First-principles data

vdW-DF-C09 run on monoclinic AlGaHfMoO8 (Cm, No. 8) finished: atomic volume = 12.4 Å3/atom
LAK run on SbI3, freestanding sheet finished: electron affinity = 3.84 eV
PBEsol run on monoclinic PtNi3Si4 (Pm, No. 6), -1% biaxial strain parallel to (001) finished: atomic volume = 12.5 Å3/atom
rev-vdW-DF2 run on monoclinic PtMoTe4 (P2/m, No. 10), at p = 1 GPa finished: unit-cell edge length a = 5.727 Å, lattice constant b = 3.734 Å, c-axis length = 7.105 Å, density ρ = 8.766 g/cm3, average distance from each atom to its closest neighbor = 2.709 Å, mean distance d_avg of the 3 nearest atoms from the Te site = 2.722 Å
PBE+D3(BJ) run on tetragonal Al5As2Sb3 (I-4m2, No. 119) finished: atomic volume = 26.6 Å3/atom
PBEsol run on monoclinic AlGaNAs (Cm, No. 8) finished: enthalpy of formation = -0.32 eV atom⁻¹
PBEsol run on cubic GdLaPd4 (F-43m, No. 216), -2% biaxial strain parallel to (001) (remark: doubtful) finished: DOS within ~0.2 eV of EF = 0.442 states/eV per atom, electron spin polarization in an energy window around EF = -27.72 %
PET-OMAD-S (machine-learned potential) run on cubic NaBi2 (Fd-3m, No. 227) finished: atomic volume = 33.1 Å3/atom
PBEsol run on tetragonal Ca2ZrPbO6 (P4/mmm, No. 123) finished: min. optical phonon freq. at Γ (imag. as negative) = -178.7 cm^-1
PBE+D3(BJ) run on Ge2CO2 (I-4m2) finished: effective mass of electrons = 0.28 m0
PBEsol run on Ir finished: DOS within ~0.2 eV of EF = 0.903 states/eV per atom, avg. Fermi velocity vF = 7.988 10⁵ m/s
PBE+D3 run on orthorhombic Ga3AlN2As2 (Cmm2, No. 35), +1% biaxial strain parallel to (001) finished: atomic volume = 16.8 Å3/atom
PBEsol run on 8H-SiC (P6_3mc, No. 186), -4.5% [0001] uniaxial strain finished: atomic volume = 10.0 Å3/atom [experimental value: unstrained SiC (8-layer polytype, P63mc): volume 10.34 Å³/atom (diffraction)]
PBEsol run on RhCu (Cmmm) finished: atomic volume = 12.8 Å3/atom
r2SCAN run on cubic BaCo3Ru4O12 (Im-3, No. 204) finished: largest single-site spin moment (m_max) = 1.690 μB
LDA run on hexagonal VTaC2 (P-6m2, No. 187) finished: DOS within ~0.2 eV of EF = 0.482 states/eV per atom, avg. Fermi velocity vF = 3.826 10⁵ m/s
PBEsol run on orthorhombic Hf2ZrSiO8 (Amm2, No. 38) finished: calculated direct band gap = 3.540 eV
PBE run on NiBi2S2Te2, freestanding sheet (remark: doubtful) finished: electron affinity = 4.52 eV
r2SCAN run on trigonal HfTi2CN2 (P3m1, No. 156) finished: atomic volume = 10.5 Å3/atom
PET-OMat-S (machine-learned potential) run on Cu3TaSe2Te2 (Cmm2) finished: atomic volume = 25.2 Å3/atom
PBE run on rhombohedral Al4AsSb3 (R3m, No. 160), +3% biaxial strain in (0001), no Poisson relaxation (remark: doubtful: the gap is so narrow that the bands may be inverted) finished: effective mass of electrons = 0.06 m0
PBE run on hexagonal Hf2Fe3Ge (P6_3/mmc, No. 194) finished: largest single-site spin moment (m_max) = 1.660 μB
PBEsol run on cubic Ni3Pd (Fm-3m, No. 225), at p = 2 GPa finished: DOS within ~0.2 eV of EF = 1.635 states/eV per atom, electron spin polarization in an energy window around EF = -67.71 %, largest single-site spin moment (m_max) = 0.697 μB
r2SCAN run on trigonal HfNb2N3 (P-3m1, No. 164), at p = 2.5 GPa finished: unit-cell edge length a = 3.130 Å, c-axis length = 7.705 Å, density ρ = 10.32 g/cm3, average distance from each atom to its closest neighbor = 2.208 Å, shortest Nb–neighbor distance in the first coordination shell = 2.209 Å, maximum first-shell bond length around niobium = 2.235 Å